Computed values

| compound | space group | system | measured | method | remark | atomic volume [Å3/atom] |
|---|---|---|---|---|---|---|
| monoclinic C2H12F6N6Ti | C2/m, #12 | (001)-plane biaxial strain: -1.2% | - | rVV10 | - | 9.6 |
| monoclinic Sr2CoN2O8 | C2/m, #12 | pressure: 2 GPa | - | r2SCAN | doubtful: the cells may be in different spin or electronic states, so their differences needn't come from the stated change | 12.6 |
| Mn2C | Pnnm | - | - | PET-OMat-S (machine-learned potential) | - | 9.7 |
| tetragonal LiCd2AlSe4 | I-4, #82 | - | - | PBEsol | - | 25.2 |
| ZrTe | P63mc | - | ZrTe (P-6m2): volume = 23.63 Å³/atom (diffraction) | SCAN | - | 28.2 |
| tetragonal MgTl2CdF6 | P4/mmm, #123 | - | - | PBEsol | - | 15.3 |
| monoclinic Cu2NiSnO4 | P2/m, #10 | parallel (FM) spin order | - | r2SCAN | - | 12.1 |
| Al5As2Sb3 | R-3m | +2% uniaxial strain along [0001] | - | r2SCAN | - | 21.5 |
| C6H6O4 | P21 | - | volume = 9.73 Å³/atom (173 K, diffraction) | HSE06+D3 | - | 9.5 |
| monoclinic NaGaAs | C2/m, #12 | - | - | PBEsol | - | 23.0 |
| tetragonal CaCrMnP2 | I-4m2, #119 | - | - | PET-OMat-S (machine-learned potential) | - | 15.8 |
| GeSb4Se7 | P-3m1 | at 4 GPa | - | vdW-DF3-opt2 | - | 24.2 |